σ-Ta<sub>2</sub>Al [P4<sub>2</sub>/mnm] by vdW-DF2 -> cell parameter a 10.076 Å, c-axis lattice parameter 5.302 Å; vs measured: a = 9.828, c = 5.232 Å (Nb2Al type)
calcium carbide (CaC<sub>2</sub>) [I4/mmm] by r2SCAN+D4 -> cell parameter a 3.852 Å, c-axis lattice parameter 6.382 Å; vs measured: a = 3.87, c = 6.37 Å (C11, CaC2 type, form stable below 480 C)
olivine lithium nickel phosphate by DFT-PBEsol -> spin contribution to the Ni magnetic moment 1.52 Bohr magnetons; vs measured: ordered moment = 2.2 μB (for Ni, give or take 0.2, at 5 K, by neutron diffraction, on a single crystal)
Yb<sub>2</sub>Ni<sub>12</sub>P<sub>7</sub> [P-6] by DFT-PBE -> spin contribution to the Ni magnetic moment 0.00 Bohr magnetons
NbSbO<sub>4</sub> [Pna2<sub>1</sub>] by DFT-PBEsol -> cell parameter a 5.549 Å, length of lattice vector b 4.922 Å, c-axis lattice parameter 11.813 Å; vs measured: a = 5.557, b = 4.932, c = 11.795 Å (diffraction, on the paper's own axes)
klockmannite CuSe [P63/mmc] by PET-OMat (a learned potential that was trained on PBE), at its own relaxed structure and not DFT's -> E<sub>f</sub> -0.12 eV atom⁻¹; vs measured: formation enthalpy = -39.5 kJ/mol (298 K)
NaAlGe [P4/nmm] by PBE0 -> volume 21.2 A^3/atom; vs measured: volume = 21.46 Å³/atom (diffraction)
InNbO4 [P2/c] by BLYP -> E<sub>f</sub> -2.32 eV atom⁻¹
lanthanum oxytelluride (La<sub>2</sub>O<sub>2</sub>Te) [I4/mmm] by revPBE+D3 -> cell parameter a 4.096 Å, c-axis lattice parameter 12.939 Å; vs measured: a = 4.113, c = 13.08 Å (diffraction)
B1 hafnium nitride by LAK -> volume 11.8 A^3/atom; vs measured: volume = 11.53 Å³/atom (diffraction)
Sr<sub>2</sub>Si<sub>5</sub>N<sub>8</sub> [Pmn2<sub>1</sub>] by BEEF-vdW -> calculated electronic band gap 3.31 eV; vs measured: optical gap = 4.68 eV (at an unstated temperature, by diffuse reflection, on a powder)
δ′-LiAl3 [Pm-3m] by revPBE+D3 -> cell parameter a 3.929 Å; vs measured: a = 4.01 Å (δ' (L12))
skutterudite EuRu<sub>4</sub>Sb<sub>12</sub> by DFT (LDA) -> longitudinal sound velocity 4.54 km/s, v<sub>T</sub> 2.42 km/s, Debye temperature T<sub>D</sub> 281 K; vs measured: Debye temperature = 262 K (filled skutterudite, single crystal, calorimetric, fitted together with an Einstein mode)
demicheleite-(Cl) (bismuth sulfochloride) [Pnma] by rev-vdW-DF2 -> cell parameter a 7.812 Å, length of lattice vector b 4.001 Å, c-axis lattice parameter 9.918 Å; vs measured: a = 7.751, b = 3.995, c = 9.992 Å (diffraction, on the paper's own axes)
perovskite potassium nickel trifluoride by vdW-DF3-opt2 -> calculated electronic band gap 1.42 eV; vs measured: band gap = 6.2 eV (cubic perovskite, approximate value)
rock-salt strontium selenide by DFT-PBEsol -> volume 29.8 A^3/atom; vs measured: volume = 30.23 Å³/atom (diffraction)